DFT results

We ran GGA-PBEsol on TeSeO₆ (R3̄) (uniaxially strained by +2.4% along [0001]) and found that its volume per atom is 10.7 A^3/atom.

We ran HSEsol on NbMoRuC (P6̄m2) and found that its volume per atom is 12.8 A^3/atom.

We ran PET-MAD-S 1.6 (machine-learned potential) on Ta₃C₂ (P3̄m1) and found that its volume per atom is 12.8 A^3/atom.

We ran PET-OMat-S+D3(BJ) (machine-learned potential) on Sc₂SSe₂ (Immm) ((001) in-plane biaxial strain of -1.5%) and found that its volume per atom is 21.8 A^3/atom.

When MgCd₃S₄ (P4̄3m) is calculated with DFT-LDA, the volume per atom is 23.3 A^3/atom.

We ran SG4 on 33R-silicon carbide (R3m) and found that its volume per atom is 10.3 A^3/atom. In experiments on SiC (P3m1), the volume is 10.35 Å³/atom (diffraction).

We ran r²SCAN+SOC on BaSr₅Ga₆ (Cm) and found that its volume per atom is 35.1 A^3/atom.

We ran DFT-LDA on CsCl-type ScZn and found that its volume per atom is 17.2 A^3/atom. As measured, it has a volume of 18.80 Å³/atom (diffraction).